Relaxed structures from a DFT study of interstitial C in NbO2 (I41/a)

They can include metastable forms and reference structures, such as a clean host or a free molecule. Learned potentials proposed many of the starting structures, and made any amorphous part.

A periodic cell (CNb64O128, charge +6), relaxed in r2SCAN with forces of up to 0.11 eV/Å left:
193
Lattice="6.8629 6.8629 8.9857 -6.8629 6.8629 8.9857 0 -13.7257 5.9905" pbc="T T T"
O 0.373 -1.61 2.948
O -0.356 -5.159 2.95
O -0.232 1.598 2.953
Nb 1.801 1.814 3.036
Nb -1.776 1.752 4.287
O -1.659 -3.247 4.383
O 1.764 0.285 4.378
O 1.015 3.094 4.497
O -1.778 -0.194 4.605
C 2.469 3.17 4.616
Nb 1.72 -1.673 4.692
Nb 1.84 -5.1 5.804
Nb -1.848 -1.783 5.833
O 0.263 -8.625 5.933
Nb 1.69 1.695 5.899
O -0.27 -12.031 5.963
O -0.384 1.626 6.04
O -3.162 1.769 6.017
O -0.158 -5.087 6.051
O 0.172 -1.666 6.074
O 3.76 1.443 6.159
Nb -1.727 -5.022 7.306
O 1.697 -6.536 7.409
Nb 1.731 -1.833 7.358
Nb -1.798 1.551 7.378
Nb 1.732 5.324 7.378
Nb 1.731 -8.443 7.471
O -1.692 -7.059 7.476
O 1.737 -3.758 7.524
O -1.711 -3.086 7.512
O -1.784 -0.342 7.49
O 1.689 3.103 7.471
O -1.654 3.817 7.458
O 1.675 0.308 7.551
Nb -5.171 5.216 7.671
Nb -1.691 -8.631 8.729
Nb -5.078 1.749 8.782
Nb 5.046 5.074 8.791
O -3.087 -5.188 8.945
O -0.346 -5.192 8.932
O 3.603 -5.188 8.906
O -3.601 -1.738 8.9
Nb 1.567 1.733 8.87
O -3.094 1.821 8.936
O -0.41 1.769 8.924
O 3.077 5.041 8.929
O 0.389 5.091 8.922
O -3.592 5.18 8.941
O 0.259 -8.591 8.962
O 0.357 -1.659 8.954
O 3.093 -1.651 8.984
O 3.612 1.711 9.005
Nb -1.574 5.173 9.039
Nb 1.588 -5.15 9.135
Nb -1.576 -1.735 9.128
Nb 1.761 -8.616 10.288
Nb -5.11 -1.583 10.311
O 1.705 -3.58 10.384
O -1.746 -0.157 10.375
O -5.087 0.352 10.446
Nb 5.12 1.878 10.365
O 1.716 3.028 10.446
O -1.718 3.782 10.417
Nb -5.12 5.019 10.364
O 5.092 6.475 10.377
O -1.605 6.567 10.437
O 1.721 6.966 10.405
O -5.084 7.185 10.424
O -1.671 -9.986 10.5
O -1.622 -7.257 10.494
O -5.127 -3.613 10.529
O -1.7 -3.27 10.472
O 5.187 -3.258 10.539
O 5.176 -0.171 10.518
O 1.668 0.378 10.456
O -5.113 3.111 10.489
O 5.128 3.816 10.536
O 1.799 -6.626 10.568
Nb -1.729 -5.281 10.551
Nb 1.705 -1.578 10.639
Nb 1.75 5.008 10.648
Nb -1.728 1.798 10.652
Nb -5.314 -5.163 11.806
Nb -1.837 -1.688 11.79
Nb 5.306 -1.706 11.816
O -2.976 8.426 11.84
Nb 1.525 8.55 11.797
Nb 1.866 -5.068 11.852
O -3.265 1.764 11.927
O -0.184 1.759 11.942
O 0.179 5.1 11.908
O -3.75 5.201 11.939
O 3.579 8.601 11.924
O -3.733 -8.569 12.002
Nb -1.819 -8.628 11.958
O 0.387 -8.559 11.979
O -3.272 -5.281 11.961
O -0.175 -5.185 11.954
O 3.806 -5.121 12.012
O -3.786 -1.717 12.017
O 0.154 -1.693 12.048
O 3.272 -1.688 11.996
O 3.764 1.702 11.984
O 3.277 5.155 11.952
O 3.142 -8.458 12.05
Nb -5.297 1.687 12.1
Nb -1.829 5.174 12.14
Nb 5.308 5.194 12.107
Nb 1.84 1.708 12.159
O -0.44 8.635 12.235
Nb -1.723 -5.035 13.221
Nb 1.731 -1.845 13.302
Nb -1.736 1.627 13.314
O -5.163 3.269 13.329
Nb 1.725 5.245 13.304
O -1.656 -7.253 13.427
O -1.739 -3.129 13.424
O 5.161 -3.087 13.431
O 5.213 -0.337 13.443
O 5.113 -7.083 13.456
O -5.18 -6.527 13.495
O 1.746 -6.499 13.491
O -5.118 -3.823 13.479
O 1.726 -3.777 13.536
O -1.764 -0.316 13.476
O -5.123 0.183 13.469
O 1.685 0.18 13.548
O -1.71 6.695 13.478
O 1.702 7.195 13.478
Nb -2.095 8.779 13.542
O 1.699 9.915 13.488
Nb 5.171 -5.023 13.648
Nb -5.133 -1.844 13.602
Nb 5.172 1.596 13.633
O 1.701 3.242 13.56
O -1.736 3.665 13.554
O -0.332 -5.226 14.746
Nb -1.554 5.202 14.839
O -3.001 -5.213 14.946
O -3.669 -1.777 14.932
O 3.102 -1.694 14.929
Nb 1.553 1.703 14.856
O -0.442 8.574 14.912
Nb -4.915 -5.205 15.028
O 3.709 -5.148 14.955
Nb -1.551 -1.697 15.027
O 0.366 -1.725 14.973
O -0.381 1.748 14.965
O 3.614 1.715 14.96
O -3.098 1.765 14.984
O 3.088 5.119 14.975
O -3.598 5.239 15.039
O 0.377 5.174 14.99
Nb 5.029 -1.713 15.072
Nb 1.489 8.546 15.064
Nb 1.621 -5.152 15.173
O 5.171 -3.289 16.343
O -1.697 -0.158 16.326
O 1.699 10.118 16.316
O -1.755 10.439 16.307
O -5.107 -3.729 16.37
O 1.713 -3.562 16.445
O -1.724 -3.245 16.419
O -1.733 3.825 16.44
O 1.759 7.055 16.427
Nb -1.323 -5.181 16.461
O 1.731 0.34 16.461
O 1.741 3.054 16.467
O -1.608 6.511 16.503
Nb 5.127 -5.334 16.589
Nb 1.788 -1.601 16.62
Nb -1.727 1.889 16.602
Nb 1.725 4.989 16.609
Nb -1.679 8.447 16.694
Nb -1.692 -1.658 17.717
O -3.636 -1.546 17.931
O -0.18 1.719 17.881
O 0.204 5.118 17.934
O 0.237 -1.697 18.04
O 3.263 -1.726 18.125
Nb 1.823 1.7 18.139
Nb -1.835 5.155 18.131
O -0.152 8.645 18.122
O 0.17 11.979 18.051
Nb -1.722 1.602 19.291
O -1.743 -3.042 19.41
Nb 1.718 -1.879 19.373
O -1.7 -0.329 19.455
O 1.696 0.159 19.508
O 0.325 -1.697 20.966
O -0.398 1.679 21.018
O 0.413 5.151 20.99
Nb -1.611 -1.7 21.055

A periodic cell (CNb32O64, charge +6), relaxed in r2SCAN with forces of up to 0.15 eV/Å left:
97
Lattice="-6.8629 -6.8629 -2.9952 -6.8629 6.8629 -2.9952 0 0 -11.981" pbc="T T T"
Nb -11.821 -1.894 -16.551
O -11.842 0.207 -16.416
Nb -8.439 5.129 -15.139
O -6.996 -5.136 -14.974
Nb -8.629 -1.981 -14.951
O -9.91 1.679 -14.958
O -7.105 1.687 -14.996
O -10.648 -1.897 -14.859
Nb -11.905 1.685 -14.901
O -6.482 5.183 -14.783
O -5.151 0.369 -13.72
Nb -8.572 -5.132 -13.574
O -8.659 -0.38 -13.561
Nb -8.44 1.7 -13.61
O -5.138 3.026 -13.459
O -5.059 -3.682 -13.398
O -11.964 0.208 -13.435
O -8.527 3.692 -13.437
Nb -5.108 -1.599 -13.342
O -8.621 -3.126 -13.232
Nb -11.973 1.717 -12.133
O -6.411 5.246 -12.08
O -7.06 -5.212 -12.027
O -10.714 -1.711 -12.011
Nb -8.65 -1.565 -11.961
O -6.698 -1.648 -12
Nb -5.21 1.403 -12.007
O -7.246 1.5 -12.047
O -3.272 1.595 -11.962
O -9.923 1.675 -12.029
O -3.518 -1.739 -11.938
Nb -5.088 -1.554 -10.71
Nb -8.436 -5.043 -10.609
O -5.116 -3.672 -10.473
O -8.605 -3.114 -10.502
O -1.652 -0.285 -10.453
O -5.207 3.007 -10.458
O -9.447 3.846 -10.529
C -7.991 3.78 -10.529
Nb -5.439 4.979 -10.471
Nb -11.845 -1.58 -10.363
O -8.615 -0.315 -10.437
O -11.935 0.444 -10.441
Nb -8.683 1.774 -10.386
O -5.213 0.404 -10.301
O -6.455 -1.75 -9.188
Nb -1.853 -1.726 -9.072
O -3.854 -1.569 -9.067
O -7.186 -5.185 -9.026
O -7.152 1.678 -9.023
O -3.144 1.675 -8.965
O -9.982 1.777 -8.962
O -10.517 -1.626 -8.936
O -6.461 5.289 -8.879
Nb -8.396 -1.73 -8.796
Nb -5.132 1.784 -8.774
O -8.539 -0.128 -7.598
O -5.201 -3.758 -7.497
O -8.633 -3.307 -7.504
Nb -5.407 -1.706 -7.478
O -1.703 -0.379 -7.519
O -5.231 0.264 -7.466
O -12.001 0.429 -7.497
O -8.494 3.817 -7.533
Nb -12.019 -1.577 -7.42
Nb -8.488 1.789 -7.375
O -5.122 3.234 -7.438
Nb -8.399 -1.702 -6.22
O -3.023 1.6 -6.242
O -10.007 1.77 -6.071
O -6.494 5.265 -6.101
O -7.226 -5.138 -6.01
Nb -1.85 -1.75 -6.017
O -10.473 -1.631 -6.031
O -7.006 1.724 -5.994
Nb -5.318 -5.042 -5.937
O -3.893 -1.665 -5.89
O -6.457 -1.807 -5.77
Nb -4.978 1.736 -5.836
Nb -8.455 5.128 -5.798
Nb -11.939 1.704 -5.706
O -8.612 -3.076 -4.641
Nb -8.523 1.514 -4.65
O -5.141 3.349 -4.56
O -1.746 -0.358 -4.504
O -5.182 0.186 -4.477
Nb -1.97 1.606 -4.505
O -8.462 3.56 -4.454
O -5.117 -3.796 -4.449
O -8.55 -0.424 -4.41
Nb -8.56 -5.033 -4.241
Nb -5.085 -1.743 -4.226
Nb -4.972 1.782 -3.228
O -6.618 -1.881 -2.892
O -3.599 -1.804 -2.938
O -3.042 1.693 -2.816
O -1.631 -0.185 -1.501

A periodic cell (CNb64O128, charge +6), relaxed in r2SCAN:
193
Lattice="6.8629 6.8629 8.9857 -6.8629 6.8629 8.9857 0 -13.7257 5.9905" pbc="T T T"
O 0.182 -1.71 2.915
O -0.327 1.736 2.927
O -0.343 -5.116 2.959
Nb 1.586 1.698 3.132
Nb 1.705 -1.738 4.303
O 1.777 3.226 4.425
O -1.643 -3.237 4.474
O -1.624 -0.145 4.456
O 1.728 -3.651 4.645
O 1.718 0.221 4.565
Nb -1.668 1.878 4.656
Nb 1.861 -5.246 5.845
Nb -1.566 -1.684 5.845
O -0.191 -12.092 5.937
O 0.199 -8.627 5.925
O -3.248 1.682 5.911
Nb 1.859 1.75 5.864
O 3.798 1.7 6.024
O -0.155 -5.14 6.069
O 0.395 -1.665 6.06
O -0.154 1.768 6.103
Nb -1.713 -4.984 7.324
Nb -1.747 1.618 7.337
Nb 1.723 -8.497 7.359
Nb -5.34 5.279 7.423
O -1.709 -10.124 7.501
O -1.692 -7.019 7.509
O 1.699 -6.573 7.508
O 1.755 -3.733 7.452
O -1.663 -3.034 7.502
Nb 1.772 -1.826 7.55
O -1.7 -0.325 7.51
O 1.737 0.339 7.502
O 1.742 3.187 7.504
O 4.389 3.77 7.513
O -1.753 3.635 7.566
Nb 1.666 5.323 7.596
Nb -1.573 -8.566 8.795
Nb -5.045 1.722 8.82
Nb 1.59 1.752 8.837
Nb -1.883 5.183 8.823
O 3.605 -5.155 8.896
O -0.348 -5.124 8.94
O 0.347 -1.634 8.943
O -3.826 5.196 8.95
O 0.391 -8.589 9.026
O -3.054 -5.138 8.97
O -3.697 -1.727 8.988
O 3.167 -1.655 8.973
O 3.672 1.621 9.001
O -3.099 1.72 9.012
O -0.333 1.732 8.998
Nb 5.186 5.037 8.996
O 0.182 5.134 9.029
O -6.451 5.342 9.03
O 3.159 5.307 9.03
Nb 1.578 -5.095 9.115
Nb -1.649 -1.689 9.12
Nb 5.152 1.77 10.334
Nb 1.684 5.065 10.345
O -1.687 -9.918 10.441
O 1.674 -6.603 10.42
O 1.729 -3.529 10.372
O -1.658 -3.233 10.421
Nb -5.089 -1.575 10.358
O -1.727 -0.159 10.431
O 1.721 0.396 10.422
O -5.196 3.117 10.433
O 1.777 3.088 10.439
O -1.721 3.83 10.448
O -1.666 -7.211 10.472
O 5.145 -3.281 10.542
O 5.157 -0.231 10.547
O 5.136 3.769 10.514
O -1.679 6.515 10.472
O 5.197 6.51 10.475
O -5.107 7.174 10.479
Nb -1.695 -5.271 10.629
Nb 1.738 -1.545 10.646
O -5.098 0.331 10.563
Nb -1.718 1.884 10.625
Nb -5.135 5.029 10.629
O 1.674 7.078 10.578
Nb 1.643 -8.544 10.676
Nb -5.268 -5.164 11.804
Nb 1.857 -5.056 11.815
Nb -1.806 -1.693 11.815
Nb 1.884 8.647 11.836
O -3.77 -1.762 11.936
Nb 5.318 -1.755 11.854
O -0.162 1.736 11.919
O -3.266 1.817 11.911
O -3.607 5.161 11.936
O 3.091 5.162 11.932
O -3.251 8.597 11.861
O -3.797 -8.576 12.014
O 0.214 -8.634 12.006
O 3.099 -8.44 11.955
O 3.786 -5.229 11.984
O -3.231 -5.129 12.006
O -0.153 -5.093 12.019
O 0.199 -1.676 12.035
O 3.278 -1.689 12.004
O 3.804 1.705 11.963
O 0.353 5.146 11.98
O 3.816 8.601 12.021
O -0.169 8.675 12.013
Nb -1.862 -8.583 12.109
Nb -5.271 1.737 12.128
Nb 1.86 1.709 12.13
Nb -1.574 5.125 12.129
Nb 5.019 5.174 12.176
Nb -1.692 -4.978 13.307
Nb 1.75 -1.823 13.325
Nb -1.72 1.616 13.301
Nb -1.725 8.655 13.275
O 1.646 -6.507 13.407
O 5.213 -0.348 13.445
O -5.13 0.15 13.383
O 1.753 3.278 13.369
O 1.741 7.216 13.405
O 5.144 -7.26 13.488
O -1.71 -7.044 13.47
O -5.084 -6.489 13.51
O -5.142 -3.818 13.501
O 1.759 -3.767 13.505
O 5.144 -3.137 13.476
O -1.715 -3.041 13.479
O -1.764 -0.323 13.48
O -1.839 6.672 13.476
O 1.716 9.955 13.549
Nb 5.161 -5.064 13.586
Nb -5.12 -1.86 13.643
O 1.742 0.221 13.552
Nb 5.178 1.583 13.634
O -1.798 3.631 13.576
Nb 1.76 5.298 13.617
Nb 1.584 1.78 14.822
Nb -1.798 5.194 14.847
O -0.337 8.424 14.83
O 3.613 -5.272 14.85
O -3.057 -5.159 14.941
O -0.328 -5.162 14.925
O 0.38 -1.681 14.93
O 3.112 -1.685 14.935
O -3.61 -1.752 14.952
O -3.081 1.682 15.009
O -0.352 1.765 14.961
O 3.624 1.795 14.988
O -3.792 5.212 15.025
O 0.203 5.154 14.957
O 3.298 5.155 15.001
Nb -4.986 -5.174 15.1
Nb 1.611 -5.152 15.135
Nb -1.551 -1.691 15.105
Nb 5.038 -1.702 15.132
Nb 1.59 8.542 15.13
Nb 5.126 -5.27 16.298
Nb 1.742 5.02 16.276
O -5.16 -3.739 16.441
O 1.746 -3.575 16.362
O -1.692 -3.233 16.385
O -1.704 -0.175 16.411
O 1.735 0.379 16.409
O 1.726 3.094 16.527
O -1.73 3.824 16.453
O -1.613 6.529 16.517
O 1.715 10.135 16.47
C -1.002 10.598 16.453
Nb -1.673 -5.273 16.595
Nb 1.731 -1.559 16.596
Nb -1.703 1.866 16.612
O 1.753 7.007 16.563
Nb -1.647 8.545 16.56
Nb -1.863 -1.706 17.789
O -0.162 1.686 17.915
O -3.802 -1.709 18.023
O 0.159 -1.745 17.978
O 3.286 -1.703 17.977
O 0.328 5.124 17.998
Nb 1.873 1.693 18.118
Nb -1.682 5.144 18.106
O -0.168 8.398 18.118
Nb 1.727 -1.847 19.235
Nb -1.718 1.59 19.274
O -1.808 -3.096 19.507
O -1.683 -0.364 19.482
O 1.799 0.172 19.509
O 1.715 3.233 19.493
O 0.379 -1.538 20.855
O 0.409 5.111 20.927
Nb -1.725 -1.762 20.99
O -0.353 1.623 20.973

A periodic cell (CNb32O64, charge +6), relaxed in HSE06 with forces of up to 0.10 eV/Å left:
97
Lattice="-6.8629 -6.8629 -2.9952 -6.8629 6.8629 -2.9952 0 0 -11.981" pbc="T T T"
O -11.87 0.298 -16.478
Nb -8.474 5.131 -15.186
O -7.004 -5.138 -14.957
Nb -8.612 -2.047 -14.969
O -7.14 1.724 -14.984
O -10.575 -1.89 -14.902
O -9.914 1.675 -14.926
Nb -11.924 1.685 -14.776
O -6.533 5.182 -14.79
O -5.158 0.355 -13.72
Nb -8.588 -5.106 -13.602
Nb -8.432 1.807 -13.625
Nb -4.999 4.938 -13.598
O -8.621 -0.394 -13.521
O -5.109 3.054 -13.499
O -5.068 -3.763 -13.432
O -11.934 0.204 -13.428
O -8.538 3.72 -13.423
Nb -5.115 -1.589 -13.311
O -8.618 -3.099 -13.223
O -7.239 1.546 -12.105
Nb -11.953 1.732 -12.126
O -7.094 -5.193 -11.978
O -6.704 -1.673 -11.996
O -3.523 -1.729 -11.952
Nb -8.627 -1.504 -11.998
Nb -5.205 1.349 -12.023
O -9.922 1.683 -12.002
O -6.31 5.217 -12.016
O -10.684 -1.699 -11.926
O -3.307 1.59 -11.945
Nb -5.108 -1.536 -10.746
Nb -8.437 -4.952 -10.581
O -5.097 -3.658 -10.492
O -8.575 -3.1 -10.478
O -8.574 -0.319 -10.473
O -9.478 3.848 -10.516
C -8.062 3.793 -10.542
Nb -5.328 4.989 -10.476
O -1.683 -0.305 -10.433
O -11.966 0.406 -10.408
Nb -8.691 1.786 -10.379
O -5.182 3.004 -10.413
Nb -11.868 -1.578 -10.338
O -5.236 0.407 -10.321
O -6.46 -1.733 -9.19
O -7.196 -5.188 -9.108
O -3.882 -1.572 -9.075
Nb -1.936 -1.664 -9.034
O -10.547 -1.64 -8.985
O -7.156 1.707 -8.992
O -9.891 1.762 -8.975
O -3.133 1.686 -8.937
O -6.387 5.21 -8.933
Nb -8.385 -1.723 -8.773
Nb -5.129 1.81 -8.805
O -8.52 -0.129 -7.558
O -8.614 -3.331 -7.542
Nb -5.449 -1.68 -7.503
O -1.745 -0.449 -7.507
O -5.231 0.283 -7.487
O -12.003 0.423 -7.501
O -5.107 3.168 -7.462
O -8.516 3.814 -7.529
O -5.242 -3.756 -7.447
Nb -11.985 -1.603 -7.339
Nb -8.462 1.772 -7.319
Nb -8.391 -1.729 -6.242
O -3.007 1.611 -6.22
O -10.003 1.77 -6.062
O -6.496 5.22 -6.078
O -7.226 -5.147 -5.982
Nb -5.386 -5.062 -5.953
Nb -1.865 -1.795 -6.016
O -10.451 -1.645 -6.013
O -7.002 1.728 -5.951
O -3.91 -1.685 -5.876
O -6.453 -1.775 -5.797
Nb -4.966 1.718 -5.788
Nb -8.471 5.148 -5.816
Nb -11.944 1.705 -5.739
Nb -8.533 1.474 -4.651
O -8.562 -3.095 -4.648
O -5.104 3.353 -4.568
O -5.125 -3.83 -4.488
O -1.739 -0.337 -4.54
O -5.158 0.162 -4.454
Nb -2.026 1.6 -4.485
O -8.486 3.603 -4.508
O -8.526 -0.415 -4.445
Nb -5.075 -1.746 -4.276
Nb -8.576 -5.024 -4.201
Nb -4.955 1.768 -3.243
O -6.577 -1.886 -2.951
O -3.644 -1.786 -2.975
O -3.042 1.689 -2.809
O -1.645 -0.196 -1.496

A periodic cell (CNb32O64, charge +4), relaxed in HSE06 with forces of up to 0.14 eV/Å left:
97
Lattice="-6.8629 -6.8629 -2.9952 -6.8629 6.8629 -2.9952 0 0 -11.981" pbc="T T T"
O -11.923 0.385 -16.507
Nb -8.529 5.18 -15.195
O -7.07 -5.145 -14.995
O -10.574 -1.69 -14.96
O -9.815 1.653 -15.039
Nb -8.675 -1.727 -14.851
O -7.236 1.754 -14.752
O -6.6 5.266 -14.839
O -11.965 0.26 -13.597
Nb -5.076 5.014 -13.558
O -5.103 -3.76 -13.522
O -8.589 -3.253 -13.467
O -8.539 -0.209 -13.517
O -5.184 0.29 -13.535
O -5.155 3.137 -13.491
O -8.585 3.788 -13.473
Nb -5.122 -1.593 -13.392
Nb -8.847 1.902 -13.434
Nb -12.008 -1.671 -13.247
Nb -8.552 -1.706 -12.21
O -3.264 1.709 -12.053
O -7.214 -5.203 -12
O -6.619 -1.735 -11.976
O -3.606 -1.603 -11.99
O -7.218 1.715 -12.028
Nb -5.127 -5.041 -11.854
O -10.49 -1.67 -11.867
O -9.929 1.5 -11.899
O -6.51 5.185 -11.943
Nb -5.296 1.701 -11.84
Nb -8.417 5.159 -11.835
Nb -5.101 -1.77 -10.688
Nb -1.724 1.558 -10.696
Nb -8.485 -4.996 -10.577
O -5.105 3.254 -10.578
O -8.598 3.597 -10.571
O -8.47 -0.369 -10.491
O -5.909 -3.75 -10.415
O -8.576 -3.111 -10.424
O -1.74 -0.328 -10.446
O -5.065 0.237 -10.413
O -12.036 0.334 -10.391
C -4.481 -3.698 -10.318
Nb -8.545 1.531 -10.32
Nb -5.193 -5.184 -9.1
Nb -5.048 1.772 -9.137
O -7.323 -5.295 -8.976
O -10.098 1.692 -9.015
O -10.577 -1.633 -8.927
O -6.474 -1.649 -8.906
O -7.002 1.771 -8.937
O -3.077 1.754 -8.916
O -6.69 5.145 -8.912
Nb -8.671 -1.697 -8.838
O -3.733 -1.609 -8.844
Nb -8.574 1.841 -7.71
Nb -5.113 -1.481 -7.601
Nb -5.152 5.049 -7.576
O -5.208 -3.813 -7.481
O -8.517 -3.226 -7.509
O -1.776 -0.224 -7.461
O -8.591 3.763 -7.477
O -8.496 -0.184 -7.433
O -11.996 0.408 -7.439
O -5.108 0.394 -7.444
O -5.093 3.165 -7.432
Nb -11.949 -1.601 -7.27
Nb -1.82 -1.765 -6.181
Nb -8.419 -1.732 -6.179
O -7.165 1.761 -6.162
Nb -5.287 -5.105 -6.113
O -7.253 -5.173 -6.048
O -6.431 -1.761 -5.999
O -3.819 -1.806 -6.004
O -9.859 1.71 -5.975
O -3.066 1.738 -5.964
O -6.507 5.208 -5.954
O -10.427 -1.638 -5.905
Nb -11.744 1.685 -5.875
Nb -8.405 5.127 -5.864
Nb -5.232 1.748 -5.75
O -5.125 -3.859 -4.513
O -8.551 -3.097 -4.548
O -1.794 -0.386 -4.499
O -8.395 -0.314 -4.492
O -5.108 0.109 -4.517
Nb -1.89 1.525 -4.457
Nb -8.16 1.57 -4.492
O -5.15 3.341 -4.489
O -8.487 3.615 -4.494
Nb -8.581 -5.013 -4.32
Nb -5.107 -1.808 -4.336
Nb -5.268 1.721 -3.192
O -6.522 -1.819 -3.043
O -3.72 -1.815 -3.016
O -3.14 1.727 -3.037
O -1.72 -0.189 -1.606

A periodic cell (CNb32O64, charge +2), relaxed in HSE06 with forces of up to 0.14 eV/Å left:
97
Lattice="-6.8629 -6.8629 -2.9952 -6.8629 6.8629 -2.9952 0 0 -11.981" pbc="T T T"
Nb -12.025 -1.637 -16.599
O -11.974 0.366 -16.516
O -7.079 -5.148 -14.986
O -10.655 -1.805 -14.992
O -9.848 1.809 -15.002
Nb -8.734 -1.732 -14.784
Nb -11.977 1.71 -14.81
O -7.221 1.725 -14.748
O -5.141 -3.759 -13.554
Nb -5.175 -1.61 -13.615
C -12.638 0.199 -13.588
O -8.594 -0.203 -13.47
O -11.224 0.268 -13.495
O -5.188 0.322 -13.506
O -5.15 3.125 -13.53
O -8.58 3.781 -13.508
O -8.651 -3.256 -13.424
Nb -8.784 1.909 -13.426
Nb -1.874 -1.688 -12.151
Nb -12.051 1.652 -12.158
Nb -8.472 -1.713 -12.145
Nb -5.324 1.9 -12.064
O -6.531 4.975 -12.063
O -7.258 -5.02 -12.01
O -6.549 -1.737 -11.963
O -3.782 -1.722 -11.978
O -7.245 1.714 -12.01
O -3.267 1.715 -12.012
O -10.516 -1.787 -11.873
O -9.971 1.815 -11.924
Nb -8.442 5.142 -11.796
O -5.149 0.364 -10.711
Nb -1.739 1.577 -10.708
Nb -8.484 -4.981 -10.582
O -8.621 -0.326 -10.526
O -1.718 -0.321 -10.455
O -12.076 0.315 -10.456
O -5.208 2.986 -10.521
O -8.543 3.592 -10.529
O -5.218 -3.672 -10.446
O -8.648 -3.108 -10.431
Nb -5.162 -1.585 -10.263
Nb -8.609 1.566 -10.305
Nb -5.182 5.114 -10.264
O -7.362 -5.091 -8.974
O -3.566 -1.764 -9.022
O -6.754 -1.679 -9.009
O -10.668 -1.645 -8.976
Nb -5.067 1.325 -8.965
O -7.036 1.638 -8.985
O -10.154 1.707 -8.986
O -3.138 1.647 -8.927
Nb -8.722 -1.69 -8.786
O -6.694 4.972 -8.843
Nb -5.143 -1.605 -7.7
Nb -8.6 1.854 -7.709
Nb -5.153 4.885 -7.584
O -5.248 -3.773 -7.477
O -12.031 0.427 -7.474
O -5.117 2.999 -7.475
O -8.635 -3.215 -7.449
O -8.605 -0.165 -7.402
O -1.728 -0.2 -7.446
O -8.618 3.741 -7.426
Nb -12 -1.581 -7.291
O -5.117 0.325 -7.267
Nb -5.321 -5.158 -6.189
Nb -1.841 -1.755 -6.16
O -7.202 1.73 -6.156
Nb -8.429 -1.713 -6.147
O -7.256 -5.155 -6.028
O -3.763 -1.82 -5.995
O -6.518 -1.747 -5.986
O -6.514 5.183 -5.978
O -10.492 -1.633 -5.909
O -9.899 1.721 -5.941
O -3.105 1.719 -5.944
Nb -11.786 1.787 -5.938
Nb -8.437 5.133 -5.815
Nb -5.271 1.729 -5.721
O -5.154 -3.857 -4.487
O -8.603 -3.098 -4.528
O -1.741 -0.348 -4.483
O -5.125 0.113 -4.497
Nb -1.921 1.547 -4.469
Nb -8.204 1.589 -4.483
O -5.165 3.336 -4.467
O -8.48 3.623 -4.46
O -8.498 -0.275 -4.431
Nb -8.597 -4.996 -4.319
Nb -5.143 -1.798 -4.326
Nb -5.275 1.715 -3.202
O -6.682 -1.813 -3.021
O -3.642 -1.787 -2.978
O -3.157 1.71 -3.022
O -6.67 5.235 -2.936
O -1.738 -0.179 -1.564

A periodic cell (CNb32O64), relaxed in HSE06 with forces of up to 0.12 eV/Å left:
97
Lattice="-6.8629 -6.8629 -2.9952 -6.8629 6.8629 -2.9952 0 0 -11.981" pbc="T T T"
O -11.851 0.236 -16.515
O -7.054 -5.134 -15.047
O -10.706 -1.679 -14.99
O -7.054 1.716 -14.992
O -10.093 1.772 -14.975
Nb -8.778 -1.793 -14.81
Nb -5.165 -1.526 -13.659
Nb -8.568 1.748 -13.688
O -5.227 -3.602 -13.487
O -8.563 -3.312 -13.499
O -11.978 0.342 -13.488
O -5.149 0.381 -13.456
O -5.222 3.157 -13.514
O -8.663 3.739 -13.489
O -8.582 -0.233 -13.446
Nb -5.519 5.174 -13.363
C -7.41 6.247 -13.446
Nb -11.985 -1.553 -13.218
Nb -5.264 -5.099 -12.156
O -3.782 -1.876 -12.156
Nb -8.392 -1.789 -12.174
O -6.463 -1.723 -11.963
O -9.964 1.725 -12.016
O -3.191 1.669 -12.024
O -7.192 1.779 -12.023
O -7.19 -5.175 -11.938
O -10.415 -1.742 -11.907
Nb -1.667 -1.627 -11.939
Nb -11.875 1.729 -11.82
Nb -5.261 1.789 -11.844
O -6.508 4.923 -11.716
Nb -1.667 1.196 -10.575
O -5.103 -3.709 -10.505
Nb -4.791 -1.771 -10.526
O -2.775 -0.593 -10.493
O -8.517 -0.275 -10.456
O -12 0.189 -10.475
O -5.213 0.222 -10.541
O -4.99 3.242 -10.471
O -8.602 3.761 -10.523
Nb -8.577 -5.007 -10.361
O -8.535 -3.123 -10.437
Nb -8.572 1.644 -10.385
O -6.459 -1.699 -9.209
Nb -5.008 1.71 -9.179
O -7.057 -5.222 -9.062
O -10.534 -1.711 -8.977
Nb -1.744 -1.628 -8.978
O -3.067 1.602 -8.96
O -10.13 1.755 -9.029
O -7.03 1.762 -8.994
O -6.645 5.121 -8.922
O -3.916 -1.837 -8.829
Nb -8.415 -1.693 -8.782
Nb -8.592 1.745 -7.74
Nb -5.089 4.97 -7.628
O -5.302 -3.616 -7.479
Nb -11.778 -1.553 -7.5
Nb -5.556 -1.592 -7.472
O -1.758 -0.397 -7.513
O -5.237 0.267 -7.5
O -11.966 0.354 -7.504
O -5.107 3.063 -7.485
O -8.558 -3.295 -7.435
O -8.621 -0.136 -7.412
O -8.521 3.65 -7.375
Nb -5.305 -5.154 -6.177
Nb -8.491 -1.719 -6.177
O -3.237 1.628 -6.076
Nb -8.405 5.11 -6.076
O -7.226 -5.213 -5.955
O -10.628 -1.694 -6.028
O -3.811 -1.737 -5.953
O -7.185 1.716 -6.012
O -9.957 1.821 -6.017
O -6.44 5.164 -5.979
Nb -1.924 -1.784 -5.89
O -6.557 -1.703 -5.777
Nb -5.288 1.686 -5.799
Nb -11.868 1.763 -5.83
Nb -1.726 1.659 -4.71
O -5.033 3.223 -4.555
O -5.155 -3.763 -4.528
O -8.624 -3.16 -4.473
O -8.629 -0.276 -4.499
O -5.127 0.185 -4.491
O -8.467 3.793 -4.456
O -1.664 -0.278 -4.438
Nb -8.579 1.626 -4.385
Nb -8.566 -5.1 -4.312
Nb -5.155 -1.863 -4.249
O -6.391 5.023 -3.191
Nb -4.989 1.762 -3.145
O -6.714 -1.697 -3.002
O -3.598 -1.702 -2.96
O -3.07 1.652 -2.979
O -1.691 -0.386 -1.484
